First-principles data

HSE06 predicts that SbInF$_6$ in R-3, No. 148 (ε$_{biax}$ = -1.5% in the (0001) plane) (remark: doubtful: it relaxed to a cell whose proportions differ from the given one's by over 8%) has a calculated smallest valence-to-conduction band gap at the same k-point of 4.813 eV, a harmonic average of the effective mass of holes over crystal directions of 1.155 m₀, a strain energy of 1.411 meV per atom and an average of the two in-plane principal stresses (tension taken as positive) of -0.206 GPa.
M05-2X gives SiO2 in P6222 a calculated smallest valence-to-conduction band gap at the same k-point of 10.93 eV. Measurements on SiO2 (P42/mnm) find an optical gap of 8.75 eV (single crystal, 290 K, optical absorption threshold).
HISS+SOC predicts that MgCd$_2$Te$_3$ in C2, No. 5 (+1.5% shear, axes [100] and [010]) has a calculated smallest valence-to-conduction band gap at the same k-point of 1.792 eV and a harmonic average of the effective mass of holes over crystal directions of 0.384 m₀.
SCAN0 gives Zn$_4$HgS$_2$Te$_3$ in Cm, No. 8 a calculated smallest valence-to-conduction band gap at the same k-point of 2.319 eV.
evGW@r²SCAN gives Sc$_2$SSe$_2$ in C2/m, No. 12 a calculated smallest valence-to-conduction band gap at the same k-point of 3.302 eV.
PBEsol+D3(BJ)-ATM predicts that GeSe$_2$ in I-42d, No. 122 (at 4 GPa) has a calculated smallest valence-to-conduction band gap at the same k-point of 0.733 eV. Experiment gives GeSe2 (P21/c) at ambient pressure a band gap of 2.74 eV (at an unstated temperature).
B3PW91 predicts that Ba$_2$CuAgSb$_2$ in P-6m2, No. 187 (ε_[11-20] = -2%, uniaxial) has a calculated smallest valence-to-conduction band gap at the same k-point of 1.167 eV.
PBEsol predicts that PbSrAsSbO6 in F-43m (remark: doubtful: two programs disagree under PBEsol) has a calculated smallest valence-to-conduction band gap at the same k-point of 1.403 eV.
HSE06 gives BaLuCuS$_2$Se in Cmcm, No. 63 (lattice parameters set to BaLaCuS$_2$Se values) a calculated smallest valence-to-conduction band gap at the same k-point of 2.254 eV.
HSE06 gives CaSbAsO6 in P312 a calculated smallest valence-to-conduction band gap at the same k-point of 5.360 eV and a harmonic average of the effective mass of holes over crystal directions of 3.880 m₀.
DD-PBE0 predicts that GaAl$_2$P$_3$ in Cc, No. 9 has a calculated smallest valence-to-conduction band gap at the same k-point of 2.533 eV.
HSE06 gives H-type La2Si2O7 in P-1 (+1.6% uniaxial strain along [010]) a calculated smallest valence-to-conduction band gap at the same k-point of 6.831 eV.
r²SCAN predicts that InGa$_6$P$_7$ in I-4m2, No. 119 (ε$_{biax}$ = -1% in the (110) plane) has a calculated smallest valence-to-conduction band gap at the same k-point of 1.637 eV.
HSE06+D3(BJ) gives C$_{22}$H$_{10}$Cl$_4$N$_2$ in P-1, No. 2 (at 2 GPa) a calculated smallest valence-to-conduction band gap at the same k-point of 2.030 eV.
mBEEF gives Na2InBiI6 in R3 (-0.5% biaxial strain in the (0001) plane) a calculated smallest valence-to-conduction band gap at the same k-point of 1.914 eV.
HLE17 gives CaSeO$_3$ in P2$_1$/c, No. 14 (ε$_{biax}$ = -1.5% in the (010) plane) a calculated smallest valence-to-conduction band gap at the same k-point of 5.264 eV.
DD-RSH-CAM predicts that Li$_5$HF$_4$ in R-3m, No. 166 (ε$_{biax}$ = +1.5% in the (0001) plane) (remark: doubtful: the k-mesh, or the interpolation on it, may be too coarse) has a calculated smallest valence-to-conduction band gap at the same k-point of 9.745 eV.
HSE06 predicts that SrMg$_2$Sb$_2$O$_8$ in R-3, No. 148 (ε$_{biax}$ = +2.25% in the (0001) plane) has a calculated smallest valence-to-conduction band gap at the same k-point of 3.699 eV, a harmonic average of the effective mass of holes over crystal directions of 2.905 m₀, a strain energy of 7.222 meV per atom and an average of the two in-plane principal stresses (tension taken as positive) of 3.810 GPa.
HSE06 predicts that Na$_2$TlInBr$_4$ in Imma, No. 74 has a calculated smallest valence-to-conduction band gap at the same k-point of 3.748 eV and a harmonic average of the effective mass of holes over crystal directions of 1.796 m₀.
HSE06 predicts that Ca$_3$Al$_3$Sn$_2$TaO$_{14}$ in P321, No. 150 has a calculated smallest valence-to-conduction band gap at the same k-point of 4.840 eV.
HSE06 gives K$_4$Cu$_2$AsSb in Amm2, No. 38 (ε_[100] = -1%, uniaxial) a calculated smallest valence-to-conduction band gap at the same k-point of 1.937 eV and a harmonic average of the effective mass of holes over crystal directions of 1.428 m₀.
GW (G0W0@HSE06) gives SrZrN2 in R-3m a calculated smallest valence-to-conduction band gap at the same k-point of 1.659 eV.
WC predicts that ScInPbCl6 in P312 has a calculated smallest valence-to-conduction band gap at the same k-point of 2.752 eV.
PBEsol gives Na$_3$Ba$_3$Sb$_2$Bi in P-62m, No. 189 a calculated smallest valence-to-conduction band gap at the same k-point of 0.666 eV.